Calculated properties

diamond-cubic Ge (Fd-3m)
functional: PW91
Voigt–Reuss–Hill shear modulus: 43.57 GPa
Hill-averaged Young's modulus: 105.2 GPa
elastic constant C11: 103.8 GPa
elastic constant C12: 37.99 GPa
elastic constant C44: 52.58 GPa
Hill-averaged Poisson ratio: 0.207
lab value: shear modulus = 56.4 GPa (isotropic-solid value), Young's modulus = 131.1 GPa (298 K), C11 = 128.9 GPa (single crystal, 298 K), C12 = 48.3 GPa (diamond, 300 K), C44 = 67 GPa (diamond, single crystal), Poisson's ratio = 0.207 (isotropic average of measured elastic constants)

trigonal PdPtTe2 (#164)
functional: PET-OMat-S (machine-learned potential)
Voigt–Reuss–Hill shear modulus: 18.56 GPa
Hill-averaged Young's modulus: 52.33 GPa
elastic constant C11: 130.7 GPa
elastic constant C12: 93.09 GPa
elastic constant C13: 74.05 GPa
elastic constant C33: 130.8 GPa

ZnCdSeTe (P3m1)
functional: PET-MAD-S 1.6 (machine-learned potential)
Voigt–Reuss–Hill shear modulus: 18.17 GPa
Hill-averaged Young's modulus: 48.28 GPa
elastic constant C11: 73.97 GPa
elastic constant C12: 34.82 GPa
elastic constant C13: 28.53 GPa
elastic constant C33: 90.46 GPa

rhombohedral Ni2OSe (#166)
functional: SevenNet-l3i5 (machine-learned potential)
Voigt–Reuss–Hill shear modulus: 47.43 GPa
Hill-averaged Young's modulus: 129.3 GPa
elastic constant C11: 204.3 GPa
elastic constant C12: 119.1 GPa
elastic constant C13: 136.4 GPa
elastic constant C33: 225.2 GPa

monoclinic Al3PAs2 (#8)
functional: PET-MAD-S 1.6+D3(BJ) (machine-learned potential)
Voigt–Reuss–Hill shear modulus: 42.71 GPa
Hill-averaged Young's modulus: 107.3 GPa
frequency of the highest optical mode at Γ in the computed cell: 416.0 1/cm
total energy with respect to the Imm2-ordered phase: 2.137 meV atom⁻¹

monoclinic Fe2CuPtB4 (#6)
functional: MACE-MPA-0 (machine-learned potential)
Voigt–Reuss–Hill shear modulus: 65.34 GPa
Hill-averaged Young's modulus: 179.3 GPa

LuGaO3 (R3c)
functional: MACE-MPA-0 (machine-learned potential)
Voigt–Reuss–Hill shear modulus: 66.80 GPa
Hill-averaged Young's modulus: 174.7 GPa
elastic constant C11: 285.4 GPa
elastic constant C12: 149.4 GPa
elastic constant C13: 89.18 GPa
elastic constant C33: 189.4 GPa

matlockite-type BaFCl (#129)
functional: SevenNet-l3i5 (machine-learned potential)
Voigt–Reuss–Hill shear modulus: 15.68 GPa
Hill-averaged Young's modulus: 41.31 GPa
elastic constant C11: 64.39 GPa
elastic constant C12: 19.54 GPa
elastic constant C13: 30.03 GPa
elastic constant C33: 51.66 GPa
lab value: C11 = 71.9 GPa (sound velocities), C12 = 28.2 GPa (sound velocities), C13 = 31.9 GPa (sound velocities), C33 = 65.6 GPa (sound velocities)

cubic CdS (#216), using the CdSe cell parameters
functional: r2SCAN
Voigt–Reuss–Hill shear modulus: 18.93 GPa
Hill-averaged Young's modulus: 47.49 GPa
elastic constant C11: 48.24 GPa
elastic constant C12: 24.22 GPa
elastic constant C44: 25.68 GPa
lab value: unstrained CdS (P63mc): Young's modulus = 45 GPa; unstrained CdS (hexagonal, P63mc): shear modulus = 15 GPa (polycrystal, 293 K)

Ta6AlSiC4 (P-6m2)
functional: MACE-MPA-0 (machine-learned potential)
Voigt–Reuss–Hill shear modulus: 143.0 GPa
Hill-averaged Young's modulus: 363.4 GPa
elastic constant C11: 448.6 GPa
elastic constant C12: 164.4 GPa
elastic constant C13: 192.9 GPa
elastic constant C33: 385.2 GPa

Pd
functional: GFN1-xTB (tight binding)
Voigt–Reuss–Hill shear modulus: 8.54 GPa
Hill-averaged Young's modulus: 25.14 GPa
elastic constant C11: 151.3 GPa
elastic constant C12: 148.5 GPa
elastic constant C44: 22.27 GPa
lab value: shear modulus = 46 GPa, Young's modulus = 112 GPa, C11 = 227.1 GPa (cubic, single crystal), C12 = 177.1 GPa (single crystal, 293 K, ultrasonic), C44 = 71.7 GPa (fcc, 298 K)

hexagonal TaVCo6 (#187)
functional: SevenNet-l3i5 (machine-learned potential)
Voigt–Reuss–Hill shear modulus: 68.40 GPa
Hill-averaged Young's modulus: 187.8 GPa
elastic constant C11: 345.9 GPa
elastic constant C12: 209.8 GPa
elastic constant C13: 184.9 GPa
elastic constant C33: 366.4 GPa

orthorhombic Fe2PdPt3Ni2 (#65)
functional: SevenNet-0 (machine-learned potential)
Voigt–Reuss–Hill shear modulus: 63.14 GPa
Hill-averaged Young's modulus: 167.4 GPa
Hill-averaged Poisson ratio: 0.326
isotropic aggregate VP: 4.158 km s⁻¹
transverse acoustic velocity vT in polycrystalline form: 2.114 km s⁻¹
Debye temperature from elastic constants: 296.0 K

Co2WTeO8 (P2)
functional: SevenNet-l3i5 (machine-learned potential)
Voigt–Reuss–Hill shear modulus: 52.16 GPa
Hill-averaged Young's modulus: 138.3 GPa
Hill-averaged Poisson ratio: 0.326
isotropic aggregate VP: 5.475 km s⁻¹
transverse acoustic velocity vT in polycrystalline form: 2.784 km s⁻¹
Debye temperature from elastic constants: 412.0 K

rhombohedral ordered AlP0.4As0.6 (#160)
functional: GFN1-xTB (tight binding)
Voigt–Reuss–Hill shear modulus: 31.98 GPa
Hill-averaged Young's modulus: 82.99 GPa
elastic constant C11: 119.1 GPa
elastic constant C12: 47.52 GPa
elastic constant C13: 38.58 GPa
elastic constant C33: 126.7 GPa

RuCoNi2Al4 (R-3m)
functional: SevenNet-0 (machine-learned potential)
Voigt–Reuss–Hill shear modulus: 45.91 GPa
Hill-averaged Young's modulus: 126.6 GPa
elastic constant C11: 251.2 GPa
elastic constant C12: 138.1 GPa
elastic constant C13: 126.2 GPa
elastic constant C33: 278.4 GPa